Computed values

formula  symmetry  functional  remark  E_f [eV per atom]  measured
Au4C6Se3S3  P1  PET-OMAD-S (machine-learned potential)  -  0.19  -
Hf3Ir2CuAl3  P-62m  PET-OMat-S (machine-learned potential)  -  -0.75  -
Hf3Zr4TiN8  P3m1  HSE  -  -1.76  -
Au3Al3Se5S  Cm  r2SCAN+SOC  -  -0.65  -
Fe2Co3Ni4  C2/m  HSE  doubtful: it includes the strain energy of another functional's geometry  -0.17  -
CaLaS2  P4/mmm  WC  doubtful: it includes the strain energy of another functional's geometry  -2.19  -
SrMn2SiGe  Cmcm  HSE  -  -0.38  -
ordered Zr0.5Ti0.5SeTe  Pm  DFT-LDA  doubtful: it includes the strain energy of another functional's geometry  -1.03  -
MgZn2Te3  Cmc2_1  N12  doubtful: it includes the strain energy of another functional's geometry  -0.47  -
HfZr5FeAs2  Amm2  r²SCAN  -  -0.68  -
BaAl2S2Se2  Cccm  HSE  -  -1.58  -
Sc4HfNi5  P4/mmm  MACE-MPA-0 (machine-learned potential)  -  -0.49  -
Cd2OTe  I-42d  GGA-PBEsol  -  -0.63  -
RaPtBr6  R-3m  r²SCAN  -  -1.28  -
1T-TiS2  P-3m1  DFT-LDA  doubtful: it includes the strain energy of another functional's geometry  -1.46  formation enthalpy -407 kJ/mol (powder, thermochemical tables of Kubaschewski et al.)
BeCd3Te4  I-42m  r²SCAN  -  -0.52  -
Na2Li3SbO5  Cm  MACE-MPA-0 (machine-learned potential)  -  -1.81  -
AgInSbS4  Imma  GGA-PBEsol  -  -0.34  -
CuCd2GaTe2S2  C2  GGA-PBEsol  -  -0.42  -
MgCd2Se3  C2/m  r2SCAN+rVV10  doubtful: it includes the strain energy of another functional's geometry  -0.91  -
SrZnGa2Sn  Imm2  PBEsol+D3(BJ)  doubtful: it includes the strain energy of another functional's geometry  -0.42  -
ordered Hf0.25Zr0.25Ti0.5NiSi  Cm  BLYP  doubtful: it includes the strain energy of another functional's geometry  -0.21  -
WMn2Al  Fm-3m  GGA-PBEsol  -  -0.23  -
ZrV3Co2  Fmm2  PET-OMat-S (machine-learned potential)  -  -0.05  -
CaZn3Ga  I4mm  r2SCAN+rVV10  doubtful: it includes the strain energy of another functional's geometry  -0.32  -
Ta2Mo4BC3  Amm2  HSE  doubtful: it includes the strain energy of another functional's geometry  0.05  -
Mg4Pt2Ag5Pd  Cm  r²SCAN  -  -0.35  -
SrAgZn2In  Imm2  HSE  doubtful: it includes the strain energy of another functional's geometry  -0.23  -
ordered Cd0.25Zn0.75Se0.5Te0.5  P3m1  HSE  -  -0.67  -
ordered Hf0.5Zr0.5MoSi  Pmn2_1  SCAN+rVV10  doubtful: it includes the strain energy of another functional's geometry  -0.73  -
ZrMn6Ge6  P6/mmm  GGA-PBEsol  -  -0.37  -
Fe3C-type Pt3Si  -  WC  doubtful: it includes the strain energy of another functional's geometry  -0.50  Pt3Si (phase not stated): formation enthalpy -210.9 kJ/mol